MnFeB2 in Amm2 / optB88-vdW / density of states within about 0.2 eV of the Fermi energy 0.568 states/eV per atom / ⟨vF⟩ 3.139 10⁵ m/s / spin polarisation near the Fermi level -21.27 % / maximum site-projected spin moment 1.875 μ_B
In2B5N6P in R3m / DFT (PBEsol) / mean atomic volume 9.1 Å³ per atom
AlMn2Mo in Fm-3m, (001) in-plane biaxial strain of -3% / PBEsol+DMFT / largest long-lived d-shell local moment in the paramagnetic state 1.301 μ_B / largest instantaneous d-shell moment m_inst 2.392 μ_B / quasiparticle mass renormalisation 2.520
IrTiZr in Imma / DFT (PBEsol) / frequency of the lowest Γ-point optical mode (negative values denote imaginary frequencies) 93.63 cm-1 / e-ph coupling constant 0.390 / electronic mean free path ℓ at 300 K 3.773 nm
stibnite-type bismuth sulfide / DFT-LDA / mean atomic volume 24.0 Å³ per atom [measured: volume = 24.91 Å³/atom (diffraction)]
Zr4VCr3Ge4 in C2/m / DFT (PBEsol) (remark: doubtful) / heat of formation -0.58 eV per atom
Ga2Al3N5 in R3m, -3.6% biaxial strain in the (0001) plane, other dimensions held / r2SCAN meta-GGA / average nearest-neighbor distance 1.858 Å / smallest first-neighbour distance of nitrogen 1.849 Å / longest N bond length in the first coordination shell 1.927 Å
tin dioxide (SnO2) in Pnma / DFT (PBEsol) (remark: without LO-TO splitting) / highest-frequency Γ mode without LO–TO splitting 727 cm-1 [measured: SnO2 (rutile (cassiterite), P42/mnm): highest zone-centre phonon = 773 cm⁻¹ (Raman)]
chalcopyrite InGaP2 in I-42d / DFT (PBEsol) / frequency of the lowest Γ-point optical mode (negative values denote imaginary frequencies) 75.99 cm-1 / average lattice thermal conductivity at 300 K 37.79 W/m·K / κL perpendicular to c at 300 K 39.16 W/m·K / average lattice thermal conductivity of the isotopically pure crystal at 300 K 38.67 W/m·K
SrMgS2O8 in R-3 / DFT (PBEsol) / ε(0) 9.4
Rh2CaSrGe2 in P4mm / MS1 / density of states within about 0.2 eV of the Fermi energy 0.564 states/eV per atom
hexagonal zirconium monoxide, sheared by +5.4% between the [0001] and [1-100] axes / LDA (VWN) / density of states within about 0.2 eV of the Fermi energy 0.072 states/eV per atom